Q: What does LDA give for WP2 (C2/m) (+1.5% biaxial strain in the (100) plane)?
A: The D(E) averaged from about 0.2 eV below to about 0.2 eV above E_F is 0.302 states/eV per atom.

Task: estimate the HSE06 result for Rb2Na2HfTe4 (C222).
Answer: calculated smallest valence-to-conduction band gap at the same k-point 2.803 eV and directional harmonic mean hole mass ⟨1/m_h*⟩⁻¹ 0.940 m_e

Q: What does PBEsol give for In4AlP4Sb (R3m)?
A: The elastic stiffness constant C44 is 24.33 GPa, the ν (Hill average) is 0.306, the empirically predicted hardness H_V is 4.151 GPa, the longitudinal wave velocity of the polycrystalline aggregate is 4.590 km s⁻¹, the transverse sound velocity v_t of the polycrystalline aggregate is 2.425 km s⁻¹ and the Debye temperature Θ_D from the average sound velocity is 272.4 K.

Q: What does MVS give for L21 Co2FeAl (uniaxial [001] strain of -3.6%)?
A: The D(E) averaged from about 0.2 eV below to about 0.2 eV above E_F is 0.480 states/eV per atom, the average electron speed at the Fermi level is 4.491 10⁵ m/s, the spin polarisation of the electronic states near the Fermi level is -30.83 % and the highest spin moment of any atom is 2.969 Bohr magnetons.
In experiments on CoFe0.5Al0.5 (Pm-3m), the ordered moment is 2.68 μB (film, 10 nm, for Fe, 300 K, XMCD sum rules).